DFT results

Within PBE, Ba4PbSn5O15 (space group P4/mmm) (-1% biaxial strain in the (001) plane) is found to have a mean atomic volume of 14.4 Å3/atom.
Within PET-OMat-S (machine-learned potential), tetragonal GeBiInS4 (space group I-4m2, tetragonal) is found to have a mean atomic volume of 23.5 Å3/atom.
Within MACE-MPA-0 (machine-learned potential), trigonal Nb3TaC3Si (space group P3m1, trigonal) is found to have a mean atomic volume of 12.6 Å3/atom.
W2AuAl5 (space group P4/mmm) (at 15 GPa) was studied in EAM (force field), where its mean atomic volume equals 15.5 Å3/atom.
Within PBE, trigonal Cd2HgS2Se (space group P3m1, trigonal) is found to have a mean atomic volume of 27.6 Å3/atom.
Within PET-MAD-S 1.6 (machine-learned potential), VMoCo2Si2 (space group Pmn21) (+1.5% biaxial strain in the (001) plane) is found to have a mean atomic volume of 12.3 Å3/atom.
Within PBE, Ca2Zn3O5 (space group Immm) (at 4 GPa) is found to have a mean atomic volume of 11.9 Å3/atom.
Within PET-OMAD-S (machine-learned potential), AlB2-type yttrium diboride is found to have a mean atomic volume of 11.8 Å3/atom. Measurements on it find a volume of 11.98 Å³/atom (diffraction).
6H-silicon carbide was studied in Tersoff (force field), where its mean atomic volume equals 9.8 Å3/atom. Experimentally, it has a volume of 10.36 Å³/atom (6-layer polytype, diffraction).
CdZnTe2 (space group P-4m2) was studied in r2SCAN, where its mean atomic volume equals 31.5 Å3/atom.
Within MACE-MPA-0 (machine-learned potential), orthorhombic MnFeNi2 (space group Imm2, orthorhombic) (+0.5% biaxial strain parallel to (001)) is found to have a mean atomic volume of 11.7 Å3/atom.
Within vdW-DF2, tetragonal ordered Ca0.5Sr0.5O2 (space group I422, tetragonal) is found to have a mean atomic volume of 13.6 Å3/atom.